DFT results

formula	space group	functional	volume per atom [Å^3/atom]	expt.
AuKO$_2$	No. 47	r2SCANh	15.8	volume = 15.75 Å³/atom (diffraction)
Cr$_7$In$_2$Co$_2$S$_{16}$	No. 160	r2SCAN	18.9	-
Rb2ZrBr4Cl2	I4/mmm	r2SCAN+rVV10	31.5	-
PtSmH$_5$	No. 26	r2SCAN	9.6	-